MS0 predicts that the (001) facet of PbCaO3 (Pnma) (11.3 Å film) has an ionization energy of 6.06 eV.
r2SCAN+D3(BJ)-ATM gives the (101) facet of ZrCu2F8 (I422) (9.4 Å film) an ionization energy of 8.43 eV.
When SnSe (orthorhombic (GeS-type, Pnma)) is measured, the ionisation energy is 4.92 eV ((100) face, XPS secondary cut-off). DFT-r2SCAN gives a 2D sheet of SnSe (P21/m) (1 layer) (remark: doubtful: the cells may differ in a second way, such as a distortion that only some of them made, so their differences needn't come from the stated change) an ionization energy of 4.42 eV.
HISS predicts that the (001) facet of LiKO (Cmce) (12.8 Å film) has an ionization energy of 5.41 eV.
DFT-HSE06 gives a (010) surface slab of Zn3Sr2O5 (about 8 Å thick (on the ordered crystal's own axes), with Cd for the outermost Zn) an ionization energy of 4.99 eV.
DFT-HSE06 predicts that the (110) surface of ZrPbO4 (I41md) (12.3 Å film) has an ionization energy of 8.61 eV.
DFT-PBEsol predicts that the (100) facet of TlHBr2 (I4/mcm) (7.3 Å film) has an ionization energy of 6.07 eV.
DFT-HSE06 predicts that the (001) surface of scheelite LuNbO4 (I41/a) (8.1 Å film) has an ionization energy of 8.43 eV.